First-principles data

Task: estimate the PET-OMAD-S (machine-learned potential) result for B1 CdO.
Answer: mean atomic volume 13.0 Å3/atom
Measurements on it find a volume of 12.94 Å³/atom (diffraction).

Q: What does DFT (PBE) give for VZrCSi (P4/mmm) (on the lattice of HfZrCSi)?
A: The magnetic moment is 0.00 Bohr magnetons per atom.